At the rev-vdW-DF2 level, TiSe3 [Cmcm] (-1.2% biaxial strain in the (010) plane) shows a volume of 21.1 Å³ per atom.

According to r²SCAN+rVV10, HfPtS3Te [P3m1, trigonal] (+3% strain applied along the [0001] axis) has a mean electron effective mass of 0.65 electron masses.

According to OFR2, CaZnGe [P63/mmc] has a density of states within about 0.2 eV of the Fermi level of 0.214 states/eV per atom.

According to vdW-DF-cx, NbWSe2Te2 [P3m1, trigonal] (remark: doubtful: the average over energy may be far from the value at the Fermi level itself, and can even change the other way) has a density of states within about 0.4 eV of the Fermi level of 0.469 states/eV per atom.

At the DFT (PBEsol) level, NpH3 [P-3m1] (+3.6% biaxial strain in the (0001) plane, other dimensions held) shows a density of states within about 0.4 eV of the Fermi level of 1.198 states/eV per atom and a mean in-plane stress, positive in tension of 7.062 GPa.

At the SevenNet-0 (machine-learned potential) level, HfZr3Sb2As2 [P3m1, trigonal] shows a lowest optical phonon at the zone centre (negative if imaginary) of 51.79 cm⁻¹.

At the optPBE-vdW level, Ce2CuAgO2S2 [P21/m] shows a net magnetic moment of 0.20 μB per atom.

According to r2SCAN meta-GGA, Pd3Ni3GeSi5 [P4mm, tetragonal] (uniaxial strain ∥ [110]: -3.6%, transverse dimensions constant) has a density of states within about 0.4 eV of the Fermi level of 0.276 states/eV per atom, an energy relative to the unstrained cell of 16.91 meV/atom and a uniaxial stress, positive in tension of -11.99 GPa.

At the DFT (PBEsol) level, Sr2CdZnO2Se2 [P3m1, trigonal] shows a lowest optical phonon at the zone centre (negative if imaginary) of 48.98 cm⁻¹, a mean electronic relative permittivity of 5.512 and a long-wavelength refractive index (mean over directions) of 2.348.

According to DFT (PBEsol), La3Pd4Ag4 [Immm] (on the lattice of La3Pd4Zn4) has a density of states within about 0.4 eV of the Fermi level of 0.470 states/eV per atom, a shear modulus (Hill average) of 22.75 GPa, a Young's modulus (Hill average) of 64.51 GPa, a Poisson's ratio (Hill average) of 0.418, a longitudinal speed of sound in a polycrystal of 4.069 km/s and a transverse speed of sound in a polycrystal of 1.531 km/s.

According to r2SCAN meta-GGA, sodium antimonate [Cmcm, orthorhombic] has a mean electron effective mass of 0.44 electron masses.

According to DFT (PBEsol), M'-LuTaO4 [P2/c] (-1.5% biaxial strain in the (010) plane) has a mean electron effective mass of 1.76 electron masses.

According to DFT (PBEsol), SrWF6 [C2/m, monoclinic] has a density of 5.589 g/cm³, a mean distance to the nearest neighbour of 2.030 Å, a lattice constant a of 6.719 Å, a lattice constant b of 6.373 Å, a lattice constant c of 5.695 Å and a β of the conventional cell of 110.1 °.

According to r2SCAN meta-GGA, pyrochlore Lu2V2O7 [Fd-3m, cubic] (at 6 GPa) (remark: doubtful: the average over energy may be far from the value at the Fermi level itself, and can even change the other way) has a density of states within about 0.4 eV of the Fermi level of 0.225 states/eV per atom.

According to DFT (PBEsol), Mg6Si2NF [Fm-3m, cubic] ((111) in-plane biaxial strain of +1.6%, no out-of-plane cell relaxation) has an energy relative to the unstrained cell of 4.168 meV/atom and a mean in-plane stress, positive in tension of 2.586 GPa.

In experiments on Al4CO4 (Cmc21), the volume is 12.46 Å³/atom (diffraction). At the HSE06 hybrid DFT level, Al4CO4 [Cmc21] shows a volume of 12.4 Å³ per atom.

At the HSE06+D3(BJ) level, C9H3BCl4F2N2 [P-1] shows a theoretical band gap of 2.05 eV.

According to SevenNet-l3i5 (machine-learned potential), Li2AuSb [F-43m] (+1.5% uniaxial strain along [110]) has an energy relative to the unstrained cell of 0.170 meV/atom and a uniaxial stress, positive in tension of 0.201 GPa.

At the rev-vdW-DF2 level, niobium disulphide [P63/mmc, hexagonal] shows a density of states within about 0.4 eV of the Fermi level of 0.591 states/eV per atom.

According to HSE06+D3(BJ), TaWS2Te2 [P3m1, trigonal] ((0001) in-plane biaxial strain of -3.6%, no out-of-plane cell relaxation) (remark: doubtful: the average over energy may be far from the value at the Fermi level itself, and can even change the other way) has a density of states within about 0.4 eV of the Fermi level of 0.405 states/eV per atom.

Experimentally, Mg2SiO4 (Pnma) has a formation enthalpy of -2176.9 kJ/mol (single crystal, 298.15 K, HF solution calorimetry). According to DFT-LDA, magnesium orthosilicate [Cmc21, orthorhombic] (remark: doubtful: it includes the strain energy of another functional's geometry) has a formation energy of -3.00 eV per atom.

According to DFT-LDA, VAu5As [P4/mmm, tetragonal] (using the VPd5As cell parameters) has a net magnetic moment of 0.30 μB per atom.

According to r2SCAN meta-GGA, MgAgCl3 [P21/m, monoclinic] has a shortest distance from Ag to another atom of 2.510 Å.

At the rSCAN level, Pd2In3 [P-3m1] (-1.2% biaxial strain in the (0001) plane) shows a density of states within about 0.2 eV of the Fermi level of 0.265 states/eV per atom.